Benchmark for RbIn(PO4)(OH) (P43212)

Volume
- expt.: 13.72 Å³/atom (diffraction)
- calculated, DFT (r2SCAN): 13.87 Å³/atom